- Co5Pd2 (C2/m), +3% biaxial strain in the (100) plane: DFT (PBEsol) electronic density of states near the Fermi level (within about 0.2 eV) 1.106 states/eV per atom, spin polarization near E_F -73.18 %, maximum atom-resolved spin moment 1.820 Bohr magnetons, mean in-plane stress σ_∥ (positive = tensile) 9.838 GPa
- PbMg2N2 (P-3m1): PET-OMat-S (machine-learned potential) lowest ω_opt(Γ) (< 0 if imaginary) 57.62 cm^-1
- SrZn2Ge2 (I4/mmm), at 0.5 GPa: BLYP electronic density of states near the Fermi level (within about 0.2 eV) 0.252 states/eV per atom
- Sr2NiTeO6 (I4/m), -0.5% uniaxial strain along [001]: DFT (PBE) (remark: not the ground state) maximum atom-resolved spin moment 1.552 Bohr magnetons, ΔE vs. the undeformed cell 0.135 meV atom⁻¹, applied uniaxial stress (σ > 0 for tension) -0.669 GPa
- Sn3ZrPtS7 (I4mm): DFT (r2SCAN) (remark: doubtful: it includes the strain energy of another functional's geometry) formation energy per atom -0.52 eV/atom
- CsRbVO3 (Cmce): DFT (r2SCAN) magnetic moment 0.00 μB per atom
- Al2PAs (P-4m2), P-4m2 order with 67% unlike pairs: DFT (PBEsol) E_rel (reference: P-4m2 ordering, 22% unlike pairs) 0.859 meV atom⁻¹
- Mo2Se3Te (P3m1), -1.5% biaxial strain in the (0001) plane: PBE+D3(BJ) atomic volume 20.3 A^3/atom
- CdMnSeTe (Cm), -1.5% uniaxial strain along [100]: DFT (PBEsol) d_max from Cd to its first coordination shell 2.804 Å, average transverse strain 0.522 %
- Li2TaNbO6 (R3): DFT (PBEsol) length of lattice vector a 5.138 Å, c lattice constant 13.79 Å, crystal density 6.062 g cm⁻³, avg. NN distance r_NN 1.932 Å, shortest bond length from Nb to its first coordination sphere 1.898 Å, d_max from Nb to its first coordination shell 2.085 Å
- tungsten disulfide (WS2) (Pa-3), at 3 GPa: rev-vdW-DF2 atomic volume 16.8 A^3/atom [experiment: WS2 (R3m) at ambient pressure: volume 17.74 Å³/atom (diffraction)]
- TiCuAl2 (P4/mmm): DFT (PBEsol) crystal density 4.798 g cm⁻³, avg. NN distance r_NN 2.705 Å, length of lattice vector a 3.914 Å, c lattice constant 3.736 Å, mean Cu-site bond distance (CN = 12) 2.726 Å
- CsRbI8 (Pc), -1% biaxial strain in the (001) plane: DFT (PBE) length of lattice vector a 10.62 Å, cell length b 9.043 Å, c lattice constant 11.65 Å, crystal density 3.987 g cm⁻³, avg. NN distance r_NN 3.105 Å, shortest bond length from I to its first coordination sphere 2.830 Å
- CoNiSi4 (R-3m), +1% biaxial strain in the (10-10) plane: SevenNet-l3i5 (machine-learned potential) atomic volume 13.1 A^3/atom
- HfGeTe4 (Cmc21), -0.75% biaxial strain in the (010) plane: rev-vdW-DF2 atomic volume 30.0 A^3/atom [experiment: unstrained HfGeTe4 (Cmc21): volume 29.03 Å³/atom (290 K, diffraction)]
- Ta4NbC5 (I4/mmm), at 4 GPa: DFT (PBE) electronic density of states near the Fermi level (within about 0.2 eV) 0.320 states/eV per atom